Simulation summary

At the B3LYP level, orthorhombic LaInO3 (Pnma) (on the r2SCAN structure) shows a calculated band gap E_g of 4.6 eV.
Measurements on Sn3ZnCs2Se8 (P212121) find a band gap of 2.12 eV (orthorhombic). At the r2SCAN0 level, Sn3ZnCs2Se8 (P2_12_12_1, #19) shows a calculated band gap E_g of 3.2 eV.
According to HSE06+D3, BaKB5O9 (P2_1/c, #14) has a formation energy from the elements of -2.7 eV atom⁻¹.
Experiment gives Au (Fm-3m) a bulk modulus of 165 GPa. According to PBE+D3, gold has a bulk modulus K of 164 GPa.
At the PBE+D3 level, AlPd2 (Pnma, #62) shows a cell volume per atom of 14 A^3/atom.
In experiments on RhGe (Pnma), a = 5.704, b = 3.215, c = 6.504 Å (orthorhombic MnP-type, Pnma setting, single crystal X-ray diffraction, on the paper's own axes). According to PBEsol, rhodium germanide (Pnma, #62) has a unit-cell parameter a of 5.661 Å, a b of 3.254 Å and a length of lattice vector c of 6.438 Å.
At the vdW-DF2 level, hafnium tin carbide MAX phase shows a C33 of 221 GPa, a C44 of 73.9 GPa and a C66 of 71.4 GPa.
Experiment gives SnCu2Tl2S4 (Ibam) a volume of 22.58 Å³/atom (175 K, diffraction). At the PBEsol level, SnCu2Tl2S4 (Ibam, #72) shows a cell volume per atom of 22 A^3/atom.